[r²SCAN+rVV10] PdLa3Cl3 (I4_132): volume = 29.9 Å³/atom
[r²SCAN+rVV10] NbK3Se4 (Pnma): volume = 31.9 Å³/atom
[r2SCAN] MoBe15S16 (I-42m): volume = 15.0 Å³/atom
[r2SCAN] CuGePS (Pca21): volume = 18.7 Å³/atom
[r2SCAN] FeNi2Se4 (C2/m): volume = 17.9 Å³/atom
[r2SCAN] NaYNiWO6 (P21): volume = 11.3 Å³/atom [expt.: volume 11.32 Å³/atom (300 K, diffraction)]
[r2SCAN] GdBi3 (P63/mmc): volume = 30.4 Å³/atom
[r²SCAN+rVV10] Sc5C (R-3m): volume = 21.5 Å³/atom
[r2SCAN] SnSc2O2 (I4/mmm): volume = 17.1 Å³/atom
[r2SCAN] Li2Fe2W3O12 (Pbcn): volume = 15.1 Å³/atom
[HSE06] Li2Cd2W2O9 (P-3c1): volume = 12.7 Å³/atom
[r2SCAN] TiV6Mo3 (P21/m): volume = 14.3 Å³/atom
[r2SCAN] CdPdGd (P-62m): volume = 22.0 Å³/atom [expt.: volume 21.67 Å³/atom (diffraction)]
[HSE06] AuBiO2 (P2_1/m): volume = 17.9 Å³/atom
[r²SCAN+rVV10] Hg2CdO2(SO4) (P-1): volume = 14.4 Å³/atom [expt.: volume 14.59 Å³/atom (diffraction)]
[r2SCAN] cubic perovskite SrTaO3 (Pm-3m): volume = 13.1 Å³/atom
[r²SCAN+U+rVV10] trirutile-type Ta2NiO6: volume = 11.2 Å³/atom [expt.: volume 11.33 Å³/atom (diffraction)]
[r²SCAN+rVV10] Hg3B2O6 (R-3c): volume = 13.3 Å³/atom [expt.: volume 13.55 Å³/atom (293 K, diffraction)]
[r2SCAN] Cu4RbS3 (P4/mmm): volume = 18.0 Å³/atom
[r²SCAN+rVV10] Tl2PdAs (R3m): volume = 25.4 Å³/atom
[HSE06] Y2GeO5 (C2/c): volume = 14.9 Å³/atom
[r2SCAN] Ti12Ga4BC8 (P-6m2), no spin: volume = 12.1 Å³/atom
[r²SCAN+rVV10] CuBiSb14Te24 (Cm): volume = 32.4 Å³/atom
[r2SCAN] hexagonal SnFe3: volume = 14.1 Å³/atom [expt.: volume 13.98 Å³/atom (diffraction)]
[r²SCAN+rVV10] Zn2O(SO4) (C2/m): volume = 12.1 Å³/atom
[HSE06] orthorhombic AlHoO3: volume = 10.0 Å³/atom [expt.: volume 10.16 Å³/atom (diffraction)]
[r2SCAN] CoRe3 (P6_3/mmc): volume = 13.5 Å³/atom
[r2SCAN] TiHf3N2 (C2/m): volume = 14.7 Å³/atom
[LDA] Sn2Pd8As (P4/mmm): volume = 15.4 Å³/atom
[r2SCAN] Ba2Cu2ZrS5 (C2/m): volume = 22.3 Å³/atom
[r2SCAN] CrP (Pnma): volume = 13.9 Å³/atom [expt.: volume 12.47 Å³/atom (diffraction)]
[r2SCAN] AlFe2O4 spinel: volume = 10.1 Å³/atom